* tetragonal Sc2GaN3 (001) (I4/mmm), 13.2 Å slab: BLYP CBM depth below vacuum 2.91 eV
* beta-Ti3Au (Pm-3n): rev-vdW-DF2 electronic density of states near the Fermi level (within about 0.4 eV) 1.116 states/eV per atom
* rhombohedral WSTe (R3m), nanosheet, number of layers: 2: HSE06@PBE (remark: doubtful) CBM depth below vacuum 2.76 eV
* hexagonal WTiTe4 (P-6m2), Bi incorporated on the Te sublattice (Bi_{Te}) (next to 3 Ti), with 6.25% bismuth: rev-vdW-DF2 (remark: doubtful: the average over energy may be far from the value at the Fermi level itself, and can even change the other way) electronic density of states near the Fermi level (within about 0.4 eV) 0.507 states/eV per atom
* monoclinic Sn4S7Se (Pm), neutral vacancy on the S sublattice (V_{S}) (site 7 of 7), 24-atom cell, μ_i = μ_i(pure element): PBE+D3 (remark: doubtful: it includes the strain energy of another functional's geometry) E_f 1.52 eV
* cubic perovskite cesium calcium fluoride (Pm-3m): PBE K_0 47 GPa; vs lab value: bulk modulus = 50.9 GPa (from measured elastic constants)
* tetragonal Zr3TiO8 (I-42m): LDA theoretical bandgap energy 3.37 eV
* orthorhombic indium monosulfide (001), 7.9 Å slab: PBE CBM depth below vacuum 4.22 eV